First-principles data

compound; symmetry; observed; functional; shear modulus of elasticity [GPa]; E-modulus [GPa]
Ti3NbC4 (titanium niobium carbide); Cmmm; Ti0.75Nb0.25C (alloy, Fm-3m): Young's modulus 497 GPa (nanoindentation); r2SCAN; 208; 499
NiB2O4; C2/c; -; r2SCAN+U; 89; 226
PtTe; R-3m; -; r2SCAN; 25; 65
Li2CuScN2 (lithium copper scandium nitride); R-3m; -; PBEsol; 84; 209
B7Br3Cl3CoMnMo4N7NiS7Se; P-3; -; r2SCAN+rVV10; 31; 80
intermetallic Ni2Cu; Immm; -; r2SCAN; 82; 216
As28In33S7; R3; -; r2SCAN+rVV10; 23; 60
intermetallic Sc3Ni4Pd8In; I4/mmm; -; r2SCAN; 67; 175
LiTa6O6 (lithium tantalum oxide); P4/mmm; -; r2SCAN; 160; 399
V3Ni2Si; Fd-3m; -; r2SCAN; 110; 279
Nb3V2N6; P63/mcm; -; PBEsol; 178; 439
Mn5Si3C; P63/mcm; -; r2SCAN; 104; 257
B9Bi2S9; P-3m1; -; r2SCAN+rVV10; 27; 66
intermetallic NbV4Ga3; P4/mmm; -; r2SCAN; 60; 156
intermetallic Ba2Bi; I4/mmm; -; r2SCAN+rVV10; 16; 39
BaCrO6RuSr; P6_3mc; -; r2SCAN; 65; 165
ordered Sc0.25Al0.75N; Cm; -; r2SCAN; 90; 233
Au3BO4; C2; -; r2SCAN; 28; 77
CdTh5Se4 (cadmium thorium selenide); C2/m; -; r2SCAN+rVV10; 30; 81
YPtSn; Pnma; -; r2SCAN; 46; 123
trigonal silver fulminate (AgCNO); R-3; -; r2SCAN+rVV10; 7; 19
Ba8Mn3O24Os4W; Pm-3m; -; r2SCAN+U; 76; 193
Hf6Mg3N14Na3Ta2; R3; -; PBEsol; 146; 353
Ni2NbSn; Fm-3m; -; r2SCAN; 49; 134